At the DFT (PBEsol) level, ordered AlAs<sub>0.5</sub>Sb<sub>0.5</sub> in #156 (-3% isotropic strain within the (0001) plane) shows a cell parameter a of 4.051 Å, a c-axis lattice parameter of 6.996 Å, a calculated density of 4.186 g/cm^3, an avg. NN distance r<sub>NN</sub> of 2.493 Å, a shortest center-to-vertex distance in the Sb coordination polyhedron of 2.576 Å and a longest Sb bond length in the first coordination shell of 2.657 Å.
According to DFT (PBEsol), hexagonal Br<sub>3</sub>La (-2.4% isotropic strain within the (0001) plane) has a cell parameter a of 7.731 Å, a c-axis lattice parameter of 4.561 Å, a calculated density of 5.327 g/cm^3, an avg. NN distance r<sub>NN</sub> of 3.066 Å, a shortest center-to-vertex distance in the Br coordination polyhedron of 3.066 Å and a longest Br bond length in the first coordination shell of 3.082 Å. When unstrained Br3La (Y(OH)3 type, P63/m) is measured, a = 7.97, c = 4.51 Å. When unstrained Br3La (hexagonal, P63/m) is measured, the density is 5.1 g/cm³ (298 K).
At the DFT (PBEsol) level, Hf<sub>2</sub>O<sub>10</sub>V<sub>2</sub>Zr in #160 shows a cell parameter a of 3.486 Å, a c-axis lattice parameter of 42.18 Å, a calculated density of 7.966 g/cm^3 and an avg. NN distance r<sub>NN</sub> of 2.067 Å.
According to DFT (r2SCAN), BiSi3 in Im-3m has a cell parameter a of 5.505 Å, a calculated density of 5.837 g/cm^3, an avg. NN distance r<sub>NN</sub> of 2.753 Å, a shortest center-to-vertex distance in the Bi coordination polyhedron of 2.753 Å and a longest Bi bond length in the first coordination shell of 2.753 Å.
According to DFT (PBE), O<sub>4</sub>TiW in #119 (-2% isotropic strain within the (001) plane) has a cell parameter a of 3.852 Å, a c-axis lattice parameter of 8.779 Å, a calculated density of 7.540 g/cm^3, an avg. NN distance r<sub>NN</sub> of 1.928 Å, a shortest center-to-vertex distance in the W coordination polyhedron of 1.927 Å and a longest W bond length in the first coordination shell of 2.074 Å.
According to DFT (PBEsol), CoMgO<sub>6</sub>Sr<sub>3</sub> in #167 (moments aligned ferromagnetically) has a cell parameter a of 9.479 Å, a c-axis lattice parameter of 10.69 Å, a calculated density of 5.294 g/cm^3 and an avg. NN distance r<sub>NN</sub> of 2.083 Å.
At the PBE+U level, Cd<sub>2</sub>FeInO<sub>5</sub> in #194 shows a cell parameter a of 3.486 Å and a c-axis lattice parameter of 24.49 Å.
At the DFT (PBE) level, V2As2P in C2/m shows a cell parameter a of 12.89 Å, a length of lattice vector b of 3.138 Å, a c-axis lattice parameter of 9.596 Å and an angle between the a and c axes of the conventional cell of 125.0 degrees.
According to DFT (PBE), O<sub>4</sub>TaY in #115 (pressure: 12 GPa) has a cell parameter a of 3.530 Å, a c-axis lattice parameter of 5.266 Å, a calculated density of 8.450 g/cm^3, an avg. NN distance r<sub>NN</sub> of 2.093 Å, a shortest center-to-vertex distance in the Ta coordination polyhedron of 2.022 Å and a longest Ta bond length in the first coordination shell of 2.022 Å. Experimentally, O4TaY (phase not stated) at ambient pressure has a density of 7.5 g/cm³ (Nb-activated phosphor).
At the PBE+D3(BJ) level, NbWS4 in Cm shows a cell parameter a of 11.91 Å, a length of lattice vector b of 3.231 Å, a c-axis lattice parameter of 5.611 Å, a calculated density of 6.307 g/cm^3, an avg. NN distance r<sub>NN</sub> of 2.417 Å and an angle between the a and c axes of the conventional cell of 99.05 degrees.
According to DFT (PBEsol), Co<sub>3</sub>NiSi<sub>4</sub> in #146 (pressure: 3 GPa) has a cell parameter a of 6.190 Å, a c-axis lattice parameter of 7.617 Å, a calculated density of 6.856 g/cm^3, an avg. NN distance r<sub>NN</sub> of 2.298 Å, a shortest center-to-vertex distance in the Ni coordination polyhedron of 2.320 Å and a longest Ni bond length in the first coordination shell of 2.698 Å.
At the DFT (PBE) level, PdSi<sub>4</sub>TiZr<sub>2</sub> in #6 (-1.2% isotropic strain within the (001) plane) shows a cell parameter a of 5.019 Å, a length of lattice vector b of 3.682 Å, a c-axis lattice parameter of 7.209 Å, a calculated density of 5.598 g/cm^3, an avg. NN distance r<sub>NN</sub> of 2.507 Å and a shortest center-to-vertex distance in the Zr coordination polyhedron of 2.647 Å.
At the DFT (PBEsol) level, AgH<sub>8</sub>Li<sub>2</sub>N<sub>4</sub>Na in #5 (uniaxial [001] strain of +2.4%) shows a cell parameter a of 7.844 Å, a length of lattice vector b of 10.08 Å, a c-axis lattice parameter of 5.490 Å, a calculated density of 2.241 g/cm^3, an avg. NN distance r<sub>NN</sub> of 1.308 Å and a shortest center-to-vertex distance in the N coordination polyhedron of 1.031 Å.
According to DFT (PBE), ordered Si<sub>0.5</sub>Ge<sub>0.5</sub> in #164 has a cell parameter a of 3.944 Å, a c-axis lattice parameter of 6.515 Å, a calculated density of 3.812 g/cm^3 and an avg. NN distance r<sub>NN</sub> of 2.417 Å.
At the DFT (r2SCAN) level, ordered Sn<sub>0.25</sub>Ge<sub>0.75</sub> in #156 shows a cell parameter a of 4.162 Å, a c-axis lattice parameter of 6.882 Å, a calculated density of 5.416 g/cm^3 and an avg. NN distance r<sub>NN</sub> of 2.515 Å.
According to DFT (PBE), B<sub>4</sub>Mn in #58 (non-spin-polarized) has a cell parameter a of 4.631 Å, a length of lattice vector b of 5.355 Å, a c-axis lattice parameter of 2.921 Å, a calculated density of 4.502 g/cm^3 and an avg. NN distance r<sub>NN</sub> of 1.777 Å. Experiment gives B4Mn (C2/m) a density of 4.45 g/cm³ (X-ray density).
At the DFT (PBE) level, Sr3CrN3 in P63/m shows a cell parameter a of 7.827 Å, a c-axis lattice parameter of 5.252 Å, a calculated density of 4.253 g/cm^3, an avg. NN distance r<sub>NN</sub> of 2.136 Å, a shortest center-to-vertex distance in the Sr coordination polyhedron of 2.680 Å and a longest Sr bond length in the first coordination shell of 3.170 Å. Measurements on Sr3CrN3 (P63/m) find a = 7.724, c = 5.249 Å (single crystal, single-crystal X-ray diffraction).
According to DFT (PBEsol), ordered W<sub>0.75</sub>Mo<sub>0.25</sub>O<sub>3</sub> in #25 has a cell parameter a of 5.303 Å, a length of lattice vector b of 10.60 Å, a c-axis lattice parameter of 3.956 Å, a calculated density of 6.267 g/cm^3, an avg. NN distance r<sub>NN</sub> of 1.818 Å and a shortest center-to-vertex distance in the O coordination polyhedron of 1.714 Å.
According to DFT (PBE), C<sub>6</sub>Ta<sub>5</sub>W in #65 (uniaxial [001] strain of -1%) has a cell parameter a of 4.460 Å, a length of lattice vector b of 13.41 Å, a c-axis lattice parameter of 4.413 Å, a calculated density of 14.60 g/cm^3, an avg. NN distance r<sub>NN</sub> of 2.206 Å and a shortest center-to-vertex distance in the W coordination polyhedron of 2.206 Å.
According to DFT (r2SCAN), HfMoCN in P-6 has a cell parameter a of 5.296 Å, a c-axis lattice parameter of 5.868 Å, a calculated density of 10.50 g/cm^3, an avg. NN distance r<sub>NN</sub> of 2.097 Å, a shortest center-to-vertex distance in the N coordination polyhedron of 2.112 Å and a longest N bond length in the first coordination shell of 2.209 Å.
According to DFT (PBEsol), L12 Au<sub>3</sub>Ni (pressure: 6 GPa) has a cell parameter a of 3.931 Å, a calculated density of 17.76 g/cm^3, an avg. NN distance r<sub>NN</sub> of 2.780 Å, a shortest center-to-vertex distance in the Au coordination polyhedron of 2.780 Å, a longest Au bond length in the first coordination shell of 2.780 Å and a volume change of -2.977 %.
According to DFT (PBE), ordered Sc<sub>0.25</sub>In<sub>0.75</sub>N in #221 has a cell parameter a of 4.668 Å, a calculated density of 7.272 g/cm^3, an avg. NN distance r<sub>NN</sub> of 2.334 Å, a shortest center-to-vertex distance in the In coordination polyhedron of 2.334 Å and a longest In bond length in the first coordination shell of 2.334 Å.
At the PBE+D3(BJ) level, InS in #187 (+3% isotropic strain within the (0001) plane) shows a cell parameter a of 3.987 Å, a c-axis lattice parameter of 15.61 Å, a calculated density of 4.540 g/cm^3, an avg. NN distance r<sub>NN</sub> of 2.556 Å, a shortest center-to-vertex distance in the In coordination polyhedron of 2.556 Å and a longest In bond length in the first coordination shell of 2.793 Å. Experiment gives unstrained InS (Pnnm) a density of 5.18 g/cm³.
At the DFT (PBEsol) level, Cr<sub>5</sub>I<sub>4</sub>P<sub>4</sub> in #156 (+2% isotropic strain within the (0001) plane) shows a cell parameter a of 7.428 Å, a c-axis lattice parameter of 5.781 Å, a calculated density of 5.360 g/cm^3, an avg. NN distance r<sub>NN</sub> of 2.464 Å, a shortest center-to-vertex distance in the Cr coordination polyhedron of 2.325 Å and a longest Cr bond length in the first coordination shell of 2.754 Å.